Compound, Space group, System, Method, Remark, Atomic volume [Å³/atom], measured
Sn7C, P-43m, -, PET-OMat-S (machine-learned potential), -, 30.9, -
AgAs2, Pnnm, -, LDA, doubtful: it relaxed to a cell whose proportions differ from the given one's by over 8%, 20.7, -
L12 Pt3Ag, -, biaxially strained by +1.5% in the (110) plane, r²SCAN, -, 15.9, unstrained Pt3Ag (Pm-3m): volume = 14.83 Å³/atom (diffraction)
BaSr2Ti3O9, P-3m1, biaxially strained by +1% in the (0001) plane, GGA-PBE, -, 12.7, -
MgCr7O12, Im-3, -, PBE+U, -, 10.3, -
Al2TeO6, P4_2/mnm, -, GGA-PBE, -, 10.0, -
Ga2Al3Sb5, Imm2, -, r²SCAN, -, 29.3, -
MoSSe, P6_3mc, -, PBE+D3(BJ), -, 18.4, -
In6PAs5, P3m1, biaxially strained by +2.4% in the (0001) plane, GGA-PBEsol, -, 28.6, -
NaV2O5, Pmmn, 12 GPa, PET-OMat-S (machine-learned potential), -, 10.4, NaV2O5 (Pmmn) at ambient pressure: volume = 12.12 Å³/atom (diffraction)
NbP, P-6m2, +0.5% biaxial strain in the (0001) plane, GGA-PBE, -, 16.2, -
copper zinc tin sulfide (Cu2ZnSnS4), I-4, -, MACE-MPA-0 (machine-learned potential), -, 20.4, "volume = 20.02 Å³/atom (293 K, diffraction)"
PtPdNi2Si4, Pm, biaxially strained by -1% in the (010) plane, GGA-PBEsol, -, 13.2, -
Sn2CGe, R3m, -, GGA-PBE, -, 23.2, -
BAlAsSb, Pm, -, GGA-PBE, -, 21.3, -
Pb3Ge, C2/m, -, GGA-PBE, -, 29.0, -
Gd2Au2GaP, P-6m2, 8 GPa, r²SCAN, -, 19.6, -
ZnSiN2, P-6m2, -, r²SCAN, -, 11.6, -
SnSi3CGe3, Cm, -, r2SCAN+rVV10, -, 19.6, -
rutile titania, -, biaxially strained by +1% in the (001) plane, LDA, -, 10.2, unstrained TiO2 (P42/mnm): volume = 10.41 Å³/atom (diffraction)
ZrTiMo2Si4, Pmm2, -, GGA-PBE, -, 15.8, -
body-centered tetragonal zinc(II) oxide, -, uniaxial strain ε = -2.25% along [100], PET-OMat-S (machine-learned potential), -, 12.9, unstrained ZnO (P63mc): volume = 11.80 Å³/atom (diffraction)
Si4Ge3C, P-43m, -, GFN1-xTB (tight binding), -, 19.5, -
rock salt germanium monoselenide, Fm-3m, 3 GPa, r²SCAN, -, 21.2, GeSe (Pnma) at ambient pressure: volume = 22.91 Å³/atom (diffraction)
Sn3GeO8, Pmmm, -, MACE-MPA-0 (machine-learned potential), -, 11.9, -
ZrTi2N3, P-3m1, -1.5% uniaxial strain along [0001], GGA-PBE, -, 10.4, -
GaAlP2, P3m1, -, MACE-MPA-0 (machine-learned potential), -, 20.9, -
Sn2Si4C5Ge, Cm, -, GGA-PBEsol, -, 13.6, -
SbI3, P63, -2.4% uniaxial strain along [11-20], LDA, doubtful, 38.0, unstrained SbI3 (R-3): volume = 42.20 Å³/atom (diffraction)
Al8C3Si3, Cm, +2% biaxial strain in the (001) plane, GGA-PBEsol, -, 15.1, -
CrTiCN, Pmmm, -, GGA-PBE, -, 9.4, -
V2O5, I4/mmm, at 5 GPa, GGA-PBE, -, 15.0, V2O5 (Pmmn) at ambient pressure: volume = 12.91 Å³/atom (diffraction)